Simulation summary

- Au2 Ge2 Y1 in I4/mmm, at 9 GPa: LDA calculated energy gap 0.00 eV
- Cd1 S3 Te2 Zn4 in R3m: PBEsol (remark: without LO-TO splitting) highest-frequency Γ mode without LO–TO splitting 329 cm⁻¹
- Cs2 H6 Ir1 K1 in Fm-3m: r²SCAN enthalpy of formation -0.44 eV per atom
- Pt, +3% uniaxial strain along [001], other dimensions held: WC calculated energy gap 0.00 eV [measured: unstrained Pt (Fm-3m): band gap = 0 eV (a metal, no gap)]
- Ni1 Rh1 Zn2 in P4/mmm: PBEsol intrinsic resistivity at 300 K 4.2 μΩ·cm
- Ba1 In2 Lu1 in P4/mmm: HSE06 incompressibility 39 GPa
- Al1 As1 In1 Sb1 in Pmm2, -1.2% biaxial strain in the (100) plane: r2SCAN0 calculated energy gap 1.84 eV
- Al2 Co1 Cu1 Ni1 in P3m1: HISS C33 281.7 GPa, C44 39.90 GPa, ν_H 0.338, longitudinal wave velocity of the polycrystalline aggregate 6.026 km/s, aggregate shear-wave velocity V_S 2.983 km/s, θ_D^el 426.1 K
- wurtzite BeO in P63mc, +1.5% biaxial strain in the (11-20) plane, other dimensions held: r²SCAN calculated E_g (direct) 8.179 eV [measured: unstrained BeO (P63mc): band gap = 10.59 eV (ground-state structure, not zinc-blende)]
- F6 Ni1 Sn1 in R-3, at 10 GPa: r²SCAN magnetic moment 0.25 μB/atom
- Cu4 Ni2 Sb3 Sn3 in R32: r²SCAN ρ_calc 8.313 g/cc, average nearest-neighbor distance ⟨d_NN⟩ 2.560 Å, lattice parameter along the a axis 7.076 Å, cell length c 15.10 Å, mean bond length at the Ni site for 8-fold coordination 2.623 Å, mean bond length at the Cu site for 8-fold coordination 2.641 Å
- Pb2 S1 Se2 Sn2 Te1 in Cm: HSE06 average volume per atom 29.2 Å^3/atom
- Li2HfWO6 in R-3: PBEsol hole conductivity effective mass (directional harmonic mean) 1.833 m_e, Hill shear modulus 88.44 GPa, Young's modulus (Voigt–Reuss–Hill average) 219.2 GPa, C11 254.3 GPa, C12 50.24 GPa
- Ca2AgO6I in R3, +3% uniaxial strain along [1-100]: evGW0@r2SCAN calculated E_g (direct) 3.833 eV
- F6 Li1 P1 in Fm-3m: PBEsol average volume per atom 12.1 Å^3/atom
- In1 Pt1 Rh2 in P4/mmm: PBEsol lowest Γ-point phonon frequency excluding acoustic modes (imaginary reported as negative) 116.0 cm⁻¹, phonon-limited basal-plane resistivity at room temperature 11.94 μΩ·cm, ρ_ph(300 K) along c 9.591 μΩ·cm, electron-phonon coupling constant λ 0.290, electron mean free path at room temperature 8.541 nm
- Au1 Cs1 Mg1 Te2 in Cmme: HSE06 lattice parameter along the a axis 6.994 Å, lattice constant b 15.45 Å, cell length c 6.842 Å, ρ_calc 5.475 g/cc, average nearest-neighbor distance ⟨d_NN⟩ 2.921 Å, shortest bond length from Te to its first coordination sphere 2.595 Å
- MgTlInCl4 in Cm: LDA hole conductivity effective mass (directional harmonic mean) 1.766 m_e
- Ca1 N2 Zr1 in R-3m: LDA calculated E_g (direct) 1.015 eV
- F1 Ru1 S1 in P3m1: LDA (VWN) calculated energy gap 0.00 eV
- Co2 Ni1 Pt1 in P4/mmm: PBEsol average volume per atom 11.7 Å^3/atom
- Zn3CdS2Se2 in Cm: r²SCAN enthalpy of formation -0.87 eV per atom
- Au2 P1 Rb1 Te4 in I222: HISS+SOC CBM effective mass 0.69 m_e
- Zr4CN3 in Pmmm: AM05 electronic DOS in a window of about ±0.2 eV centered on the Fermi energy 0.310 states/eV per atom
- Ga2 N7 Sc2 Y3 in I4/mmm: HSE06 ρ_calc 5.671 g/cc, average nearest-neighbor distance ⟨d_NN⟩ 2.163 Å, lattice parameter along the a axis 3.311 Å, cell length c 31.75 Å, mean distance d_avg of the 6 nearest atoms from the Ga site 2.278 Å
- Co1 La2 Ni1 Rh2 in C2/m: TM calculated energy gap 0.00 eV
- Ga3 Mo1 Nb1 Ti3 in P4mm: HSE06 calculated energy gap 0.00 eV
- CsYS2 in P63/mmc: SevenNet-l3i5 (machine-learned potential) lowest Γ-point phonon frequency excluding acoustic modes (imaginary reported as negative) 39.20 cm⁻¹
- Br4 K3 Rb1 in Cmmm: PBEsol lowest Γ-point phonon frequency excluding acoustic modes (imaginary reported as negative) 37.44 cm⁻¹, relative permittivity ε_r (electronic contribution, averaged over directions) 2.611, static refractive index n(0) averaged over directions 1.616
- Au1 Co1 K2 O4 in Pm: HSE06 average volume per atom 18.8 Å^3/atom
- Ba1 Bi2 Cu2 in P4/nmm: PBEsol calculated energy gap 0.00 eV
- Ge2 S1 Se3 Sn2 in R3m, -0.75% uniaxial strain along [11-20]: MACE-MPA-0 (machine-learned potential) strain energy per atom 0.106 meV per atom, uniaxial stress (tension positive) -0.204 GPa